We ran PBE on BiIn2 (No. 225) and found that its mean density of states in a window of roughly ±0.2 eV centred on EF is 0.700 states/eV per atom and its ⟨vF⟩ is 5.454 10⁵ m/s. We ran optB88-vdW on CaAl2Ga2 (P-3m1) (on the lattice of CaAl2Si2) and found that its mean density of states in a window of roughly ±0.2 eV centred on EF is 0.565 states/eV per atom. When cubic NZr (-3% equibiaxial strain in (001), other strain components zero) is calculated with r2SCAN, the mean density of states in a window of roughly ±0.2 eV centred on EF is 0.303 states/eV per atom, the ⟨vF⟩ is 10.81 10⁵ m/s, the directionally averaged bare plasma frequency is 9.356 eV, the Drude ħω_p (ab-plane component) is 9.470 eV, the intraband plasma energy for polarisation parallel to the c axis is 9.124 eV and the direction-averaged ρλ is 6.389 10⁻¹⁶ Ω m². Experiment gives NZr (Fm-3m) a plasma energy of 8.07 eV (at room temperature, by spectroscopic ellipsometry, on an epitaxial film), a plasma energy of 7.35 eV (film, 295 K, Drude-Lorentz fit to published optical spectra) and a plasma energy of 8.07 eV (film, 295 K, Drude-Lorentz fit to published optical spectra). We ran r2SCAN on NiAl (R-3m) and found that its mean density of states in a window of roughly ±0.2 eV centred on EF is 0.383 states/eV per atom, its ⟨vF⟩ is 6.552 10⁵ m/s, its directionally averaged bare plasma frequency is 6.441 eV, its Drude ħω_p (ab-plane component) is 5.544 eV, its intraband plasma energy for polarisation parallel to the c axis is 7.938 eV and its direction-averaged ρλ is 9.196 10⁻¹⁶ Ω m². When CsCl-type AuZn (+1% uniaxial strain parallel to [111]) is calculated with r2SCAN, the mean density of states in a window of roughly ±0.2 eV centred on EF is 0.223 states/eV per atom, the ⟨vF⟩ is 15.86 10⁵ m/s, the directionally averaged bare plasma frequency is 9.740 eV, the Drude ħω_p (ab-plane component) is 9.725 eV, the intraband plasma energy for polarisation parallel to the c axis is 9.769 eV and the direction-averaged ρλ is 8.139 10⁻¹⁶ Ω m². When Al3Ir (No. 194) ((0001) biaxial strain, ε = -4.5%) is calculated with RPBE, the mean density of states in a window of roughly ±0.2 eV centred on EF is 0.235 states/eV per atom, the elastic strain energy is 91.14 meV per atom and the half-trace of the in-plane stress tensor (compression negative) is -22.53 GPa. When Heusler GaNi2Ti (No. 225) is calculated with PBEsol, the mean density of states in a window of roughly ±0.2 eV centred on EF is 0.831 states/eV per atom, the ⟨vF⟩ is 2.744 10⁵ m/s, the GH is 58.68 GPa, the Hill Young's modulus EH is 159.3 GPa, the stiffness matrix element C11 is 219.0 GPa and the stiffness matrix element C12 is 169.5 GPa. When GeTiW (No. 160) is calculated with r2SCAN, the mean density of states in a window of roughly ±0.2 eV centred on EF is 0.853 states/eV per atom and the ⟨vF⟩ is 3.259 10⁵ m/s.